Computed values

| compound | symmetry | case | functional | remark | result | measured |
|---|---|---|---|---|---|---|
| GaGe₂Te | R3m, No. 160 | temperature: 300, doping: 20 | scattering in proportion to the density of states in r2SCAN with spin-orbit coupling | - | thermopower at 300 K for electron doping of 10²⁰ cm⁻³ in the DOS scattering model 22 μV K⁻¹; p-type Seebeck coefficient S (10²⁰ cm⁻³, 300 K, DOS-proportional scattering) 16 μV K⁻¹ | - |
| CaCl2-type CaBr₂ | Pnnm, No. 58 | temperature: 300 | Boltzmann equation in r2SCAN+rVV10 | - | direction-averaged lattice thermal conductivity κL at 300 K from dispersion-corrected r2SCAN 1.57 W/m·K; smallest principal value of the lattice thermal conductivity tensor at 300 K from the Boltzmann transport equation with r²SCAN 1.38 W/m·K; lattice thermal conductivity anisotropy ratio κ_max/κ_min at 300 K (BTE, r2SCAN) 1.25; mean fractional phonon linewidth at T = 300 K from r²SCAN Boltzmann transport calculations 3.1 %; relative coherence contribution to the lattice thermal conductivity at 300 K (BTE, r2SCAN) 7 % | - |
| HfRe₂Si | Fm-3m, No. 225 | - | r2SCAN, for the best-conducting or the mean polarisation | - | lowest plasmon resonance energy (max-conductivity or avg. polarization) 23.14 eV | - |
| V₃CAs | Cmcm, No. 63 | - | r2SCAN meta-GGA | - | magnetic moment 0.00 μB/atom | - |
| CaHfS₃ | Cmcm, No. 63 | gap: HSE06, wavelength: 589, thickness: 500 | PBEsol with independent particles and HSE06's gap, where absorption reaches 1 per μm | by direct transitions alone, 0.75 eV above the indirect gap | absorption onset (α = 1 μm⁻¹) 2.02 eV | - |
| SnNbSe2 | P63/mmc | - | r2SCAN meta-GGA | - | average volume per atom 23.7 Å³/atom | - |
| Mg₄Rh₇As₆ | Im-3m, No. 229 | - | PBEsol, at 300 K with vibrations | - | finite-temperature volume V at 300 K (DFT-PBEsol, vibrations included) 15.49 Å³/atom | volume = 15.43 Å³/atom (diffraction) |
| Pd3InH | Pm-3m | - | r2SCAN meta-GGA | - | maximum phonon frequency ω_max at the Gamma point (no NAC) 433 cm⁻¹; lowest optic-mode frequency ω_opt,min 120 cm⁻¹; in-phase vibration frequency of H and its periodic replicas 431 cm⁻¹ | - |
| Na12MgTe3F8 | I-43m | - | r2SCAN meta-GGA | - | shear modulus G 16 GPa; elastic modulus 43 GPa | - |
| Be(N₃)Cl | Pmma, No. 51 | - | r2SCAN meta-GGA | - | high-frequency dielectric constant ε∞ 2.98 | - |
| Li2Se2 | P63/mmc | - | HSE06 hybrid DFT | - | calculated bandgap energy 1.00 eV | - |
| Pt3Ga2Al4 | P-3m1 | - | r2SCAN meta-GGA | - | photon-energy span of the hyperbolic band 0.00 eV; CIELAB chroma C*ab 28; L* 93; colour coordinate a* -8; b* value 27; minimum principal-axis plasma energy ħω_p,min 7.34 eV | - |
| LiMg₂ReO₆ | R3, No. 146 | window: 700 1400 | r2SCAN meta-GGA | - | phonon frequency ω of the strongest Raman-active mode with 700 < ω < 1400 cm⁻¹ 852 cm⁻¹; differential Raman cross-section per unit volume of the most intense peak between 700 and 1400 cm⁻¹ 982.8 10⁻⁹ per cm and steradian; total Raman efficiency S_tot in the 700–1400 cm⁻¹ window without LO lines 982.8 10⁻⁹ per cm and steradian; area of the dominant Raman band in the 700–1400 cm⁻¹ window normalised to the whole-spectrum area 48 %; maximum phonon frequency ω_max at the Gamma point (no NAC) 852 cm⁻¹ | - |
| Cs3Sc3Zr2S10 | Cm | - | HSE06 hybrid DFT | - | calculated bandgap energy 2.46 eV | - |
| SiS₂ | P2₁/c, No. 14 | - | HSE06 hybrid DFT | - | calculated minimum direct energy gap 4.15 eV | - |
| SnHPO₃·H₂O | P1, No. 1 | - | HSE06 hybrid DFT | - | calculated minimum direct energy gap 5.53 eV | - |
| K₂Be(CO₃)₂ | C2, No. 5 | - | r2SCAN, of the electrons alone, at long wavelengths | - | refractive index n 1.487; linear birefringence 0.080 | - |
| CaMgF₄ | Cmc2₁, No. 36 | - | r2SCAN meta-GGA | - | high-frequency dielectric constant ε∞ 2.07; lowest optical phonon frequency ω_opt(Γ) 76 cm⁻¹; top of the phonon spectrum at Γ with the LO–TO correction applied 658 cm⁻¹; average frequency ω_avg of the polar lattice vibrations 103 cm⁻¹ | - |
| CsIn₂Bi₂ | I4/mmm, No. 139 | - | r2SCAN+rVV10 | - | E_form -0.34 eV per atom | - |
| BiVO₄ | P2₁, No. 4 | no spin | r2SCAN+D3 | - | E_form -2.08 eV per atom | - |
| Nb₅N₇ | Immm, No. 71 | - | r2SCAN meta-GGA | - | fraction of incident solar radiation absorbed by a flat surface 54 %; visible light transmittance of a film 200 nm thick 1 % | - |
| NaPaN2 | I41/amd | - | r2SCAN meta-GGA | - | E_form -1.42 eV per atom | - |
| UO₂Br₂ | Cmmm, No. 65 | - | r2SCAN+D4 | - | E_form -2.33 eV per atom | UO2Br2 (phase not stated): formation enthalpy = -276.6 kcal/mol (298 K) |
| Sr2Rh3Ir2B4 | Fmmm | - | r2SCAN meta-GGA | - | Allen-Dynes logarithmic average frequency ωln calculated with the r2SCAN functional 25.4 meV; London magnetic penetration depth of the defect-free crystal from r2SCAN 81 nm; coherence length ξ of the defect-free superconductor calculated with the r2SCAN functional 25 nm; spread of SC gap Δ(k) over the FS, r2SCAN 91 %; r2SCAN-calculated λ × mean-squared phonon energy 1083 meV² | - |
| ZrSiO | P4/nmm, No. 129 | - | r2SCAN meta-GGA | - | magnetic moment 0.00 μB/atom | - |
| cubic CdO₂ | - | - | r2SCAN meta-GGA | - | magnetic moment 0.00 μB/atom | - |
| HfZrB2 | R3m | - | r2SCAN meta-GGA | - | mass per unit volume 8.93 g cm⁻³; cohesive energy 6.88 eV per atom; DOS at the Fermi level 0.29 per eV per atom | - |
| HfCo₂Si₂ | I4/mmm, No. 139 | - | phonons alone in r2SCAN, at 300 K | - | electronic mean free path ℓ at T = 300 K calculated with r²SCAN 11.1 nm | - |
| LiCoF₄ | P2₁/c, No. 14 | - | r2SCAN+U | - | max. atomic moment 3.09 μB; μ0M 0.00 T; ferromagnetic stabilization energy relative to the lowest competing magnetic order -54 meV per magnetic atom | ordered moment = 3.62 μB (for Co, at 2 K, by neutron diffraction, on a powder) |
| KCuSnSe₃ | P222₁, No. 17 | - | r2SCAN meta-GGA | - | conduction-band effective mass 0.20 m_e | - |
| Sr₂InGe | Amm2, No. 38 | - | r2SCAN+rVV10 | - | current spin polarisation (positive for majority spin) 0.0 %; rms electron velocity at the Fermi level 4.70 10⁵ m/s; minimum directional plasma frequency 0.79 eV; ρλ 47.3 10⁻¹⁶ Ω m²; resistivity times electron mean free path along the axis where the product is smallest 18.8 10⁻¹⁶ Ω m²; ρλ figure of merit along the least favorable axis 341.1 10⁻¹⁶ Ω m² | - |
| GeF2 | P212121 | - | DD-r2SCANH with spin-orbit coupling | - | calculated bandgap energy 6.88 eV | - |